First-principles data

NbAl2 [Pmmn] was studied in r2SCAN, where its density of states within about 0.2 eV of the Fermi level equals 0.545 states/eV per atom, its Drude plasma energy (mean over directions) equals 5.746 eV and its resistivity times mean free path, ρλ (mean over directions) equals 9.899 10⁻¹⁶ Ω m². ReMoSSe3 [P3m1] was studied in HSE06+D3(BJ), where its elastic constant C33 equals 89.91 GPa, its elastic constant C44 equals 35.22 GPa and its Poisson's ratio (Hill average) equals 0.192. HfInSe2 [R-3m] was studied in HSE06 (remark: doubtful: it includes the strain energy of another functional's geometry), where its energy of formation equals -1.06 eV per atom. Within HSE06, La2AgIn3 [P3m1] is found to have an energy of formation of -0.63 eV per atom. Within PET-OMAD-S (machine-learned potential), Cd3Zn3S2Te4 [Cm] is found to have a volume of 27.8 Å³ per atom. Within r2SCAN, Rb2Ga2SiGe [P-6m2] (biaxially strained by +2% in the (0001) plane) is found to have a volume of 30.6 Å³ per atom. monoclinic As2Te3 (uniaxial strain ∥ [001]: -4.5%, transverse dimensions constant) was studied in SevenNet-l3i5+D3(BJ) (machine-learned potential) (remark: without LO-TO splitting), where its top optical phonon equals 190 cm⁻¹. In experiments on unstrained As2Te3 (alpha, monoclinic, C2/m), the highest zone-centre phonon is 200 cm⁻¹ (powder, 300 K, Raman spectroscopy). Within WC, ScPO4 [Cmmm] is found to have an energy of formation of -2.51 eV per atom.